crystal	space group	system	experimental value	method	remark	result
shirokshinite (KNaMg$_{2}$Si$_{4}$O$_{10}$F$_{2}$)	-	-	-	r2SCAN with the gap of HSE06, with independent particles	-	film's extinction coefficient k at 193 nm 0.00; film's refractive index n at 193 nm 1.63
half-Heusler LiGaSi	-	-	-	HSEsol	-	computed least direct gap 1.77 eV; density 3.52 g/cm³; energy above competing phases 21 meV/atom
brownmillerite-type Ca$_{2}$Al$_{2}$O$_{5}$	-	-	-	HSE	-	lattice thermal conductivity in its best direction at 300 K by the Boltzmann equation in HSE06 6.00 W/(m K)
LuMoO4	P-1	-	-	an optimally tuned hybrid (PBE-based)	-	tuned share of exact exchange at short range 24.8 %; spread of the Wannier function that it's tuned on 4.99 Å²
Ruddlesden–Popper Sr$_{3}$Sn$_{2}$O$_{7}$	Cmc2$_{1}$	-	-	r²SCAN	-	formation energy -2.6 eV/atom
Sn$_{2}$SeS	P2$_{1}$/c	temperature: 300	-	r2SCAN+rVV10	-	lattice thermal conductivity in its best direction at 300 K by the Boltzmann equation in r2SCAN 2.38 W/(m K); mean lattice thermal conductivity with one isotope of each element at 300 K by the Boltzmann equation in r2SCAN 1.62 W/(m K); share of the heat-carrying phonons' scattering that is by four-phonon collisions at 300 K by the Boltzmann equation in r2SCAN 10.0 %; free path beyond which half of the heat is carried at 300 K by the Boltzmann equation in r2SCAN 21.1 nm; lattice thermal conductivity along a at 300 K by the Boltzmann equation in r2SCAN 2.38 W/(m K); lattice thermal conductivity along b at 300 K by the Boltzmann equation in r2SCAN 1.33 W/(m K)
LiCl	P6$_{3}$mc	-	LiCl (Fm-3m): band gap = 9.4 eV	HSE	-	computed least direct gap 7.35 eV
Hf2SnN MAX phase	P63/mmc	-	-	r2SCAN, from the optical spectrum	-	plasma energy of the free electrons 5.71 eV
La2MgTiO6	P21/c	-	-	r2SCAN+U	-	bulk modulus 158 GPa
CrSnAsO$_{6}$	P4$_{2}$nm	-	-	r2SCAN+U	-	volume 10 Å³/atom
InGa$_{2}$N$_{3}$	Cmc2$_{1}$	-	-	BSE on r2SCAN	-	linear dichroism of the N K edge 1.08 Mb; depth of the N K edge's first peak under the conduction band by the Bethe-Salpeter equation -3.7 eV
Fe$_{3}$Pd$_{13}$	Amm2	-	-	r²SCAN	-	largest atomic moment 3.56 μB; magnetisation 0.72 T; size of the spin polarisation at Fermi level 61 %; lead of parallel spins over the best other order 58 meV per magnetic atom
HfZr$_{2}$N (010) surface	Cmc2$_{1}$	-	-	r²SCAN	-	work function 3.4 eV
Nb$_{5}$Sn (131) surface	Cmmm	-	-	r²SCAN	-	surface energy 2.0 J/m2
Mg$_{5}$CdO$_{6}$	P$\bar{3}$m1	-	-	r²SCAN	-	formation energy -2.7 eV/atom
Pd$_{6}$Ag$_{3}$Sn	C2/m	-	-	r²SCAN	-	volume 16 Å³/atom
Ca$_{2}$N	R$\bar{3}$m	-	-	optB86b-vdW	-	density 2.24 g/cm³; energy above competing phases -75 meV/atom; states at Fermi level 0.31 per eV per atom
MgB2O4	Pbcn	-	-	HSE	-	computed band gap 7.1 eV
scheelite-type LuAsO$_{4}$	-	-	-	r²SCAN	-	density 7.76 g/cm³; energy above competing phases 8 meV/atom; cohesive energy 5.67 eV/atom
KPtIn6	P4/mmm	-	-	r²SCAN	-	width of the hyperbolic range of photon energy 0.00 eV; chroma C* 1; lightness L* 83.4; redness a* 0.00; yellowness b* -1; least plasma energy over polarisations 3.44 eV
MoRu$_{7}$	P$\bar{6}$m2	-	-	r²SCAN	-	spread of the superconducting gap over the Fermi surface in r2SCAN, with any correction for spin-orbit coupling 45 %; London penetration depth without defects in r2SCAN, with any correction for spin-orbit coupling 40 nm; coherence length without defects in r2SCAN, with any correction for spin-orbit coupling 170 nm; product of λ and the phonons' mean square energy in r2SCAN, with any correction for spin-orbit coupling 309 meV²; logarithmic mean energy of the phonons that couple in r2SCAN, with any correction for spin-orbit coupling 23.0 meV; depairing current density without defects 38 MA/cm²
As4S10	R3c	-	-	DD-RSH-CAM with spin-orbit coupling	-	computed excess of the least direct gap over the band gap by DD-RSH-CAM 0.00 eV
Fe$_{13}$Ga$_{3}$	Pm$\bar{3}$m	-	-	r²SCAN	-	volume 12 Å³/atom
Ruddlesden-Popper Sr$_{3}$Cr$_{2}$O$_{7}$	-	-	-	r2SCAN+U	the magnetic order is undecided	largest atomic moment 1.65 μB; magnetisation 0.00 T
Ag2CdSnSe3S	Pc	-	-	HSE	-	computed least direct gap 1.20 eV
Zn3BeTe4	P-43m	-	-	r²SCAN	-	lattice thermal conductivity along a at 300 K by the Boltzmann equation in r2SCAN 15.30 W/(m K); lattice thermal conductivity along b at 300 K by the Boltzmann equation in r2SCAN 15.30 W/(m K); lattice thermal conductivity along c at 300 K by the Boltzmann equation in r2SCAN 15.30 W/(m K); free path beyond which half of the heat is carried at 300 K by the Boltzmann equation in r2SCAN 198.0 nm; mean lattice thermal conductivity with one isotope of each element at 300 K by the Boltzmann equation in r2SCAN 16.15 W/(m K); share of the heat-carrying phonons' scattering that is by four-phonon collisions at 300 K by the Boltzmann equation in r2SCAN 15.0 %
SrNdGaO$_{4}$	I4mm	-	-	BEEF-vdW	-	density 6.42 g/cm³; energy above competing phases 66 meV/atom
MgAl2Se2S2	R-3m	-	-	r2SCAN+rVV10, without spin-orbit coupling, over all directions	-	electron effective mass 0.43 m_e
Mg$_{2}$HgTe$_{3}$	Imm2	temperature: 300	-	r²SCAN	-	lattice thermal conductivity along c at 300 K by the Boltzmann equation in r2SCAN 1.65 W/(m K)
K$_{2}$TeO$_{3}$	P$\bar{3}$	-	-	r²SCAN	-	formation energy -1.6 eV/atom
La$_{4}$O$_{4}$Se$_{3}$	Amm2	-	optical gap = 1.9 eV (roughly, at an unstated temperature, by diffuse reflectance)	an optimally tuned hybrid with spin-orbit coupling	-	computed band gap 2.5 eV
ThIr3B2	P6/mmm	-	volume = 13.84 Å³/atom (diffraction)	GGA-PBEsol	-	volume 14 Å³/atom